Na2MnSnTe4 (C2) | r2SCAN+rVV10 | shear modulus: 10 GPa | Young's modulus: 25 GPa
Cd3 Cs1 K2 P3 (P-62m) | DFT-HSE06 | theoretical band gap: 0.87 eV
Ba2 Fe1 O6 Ti1 (Pmmm) | r2SCAN+U | theoretical band gap: 0.00 eV
Na2CrCl4 (C2/c) | r2SCAN+U | formation energy: -1.73 eV/atom
RbEuBr3 (Pnma) | DFT-r2SCAN | largest atomic moment: 6.90 μB | magnetisation: 0.43 T | lead of parallel spins over the best other order: 1 meV per magnetic atom
As1 Ir1 Sb1 (P2_1/c) | DFT-r2SCAN | volume: 19.9 Å³/atom
Cs1 I3 Si1 (R3m) | DFT-HSE06 | theoretical band gap: 1.02 eV
TlCoF3 (P4/mmm) | r2SCAN+rVV10 | formation energy: -2.13 eV/atom
(CH3N2S)(SCN) (P1) | r2SCAN+D4 | magnetic moment: 0.00 μB/atom
As1 Cl5 (P1) | r2SCAN+D3 | theoretical band gap: 1.21 eV
C3H3O2Br (Cmc2_1) | r2SCAN+D4 | volume: 11.9 Å³/atom [lab value: volume 12.01 Å³/atom (100 K, diffraction)]
Co1 Fe3 Lu1 Sc1 (P2_13) | DFT-r2SCAN | formation energy: -0.20 eV/atom
B2 Ni1 Sc2 (Pmmm) | DFT-PBE | volume: 12.4 Å³/atom
O6 Sr2 Ta1 Y1 (I4/m) | DFT-PBE | formation energy: -3.16 eV/atom
Al1 Ge1 H1 Sr1 (P3m1) | r2SCANh | volume: 19.6 Å³/atom
Mo1 O6 Sb2 (Fmm2) | r2SCANh | theoretical least direct gap: 3.24 eV | theoretical band gap with spin-orbit coupling: 3.10 eV | density: 5.56 g/cm³ | energy above competing phases: 8 meV/atom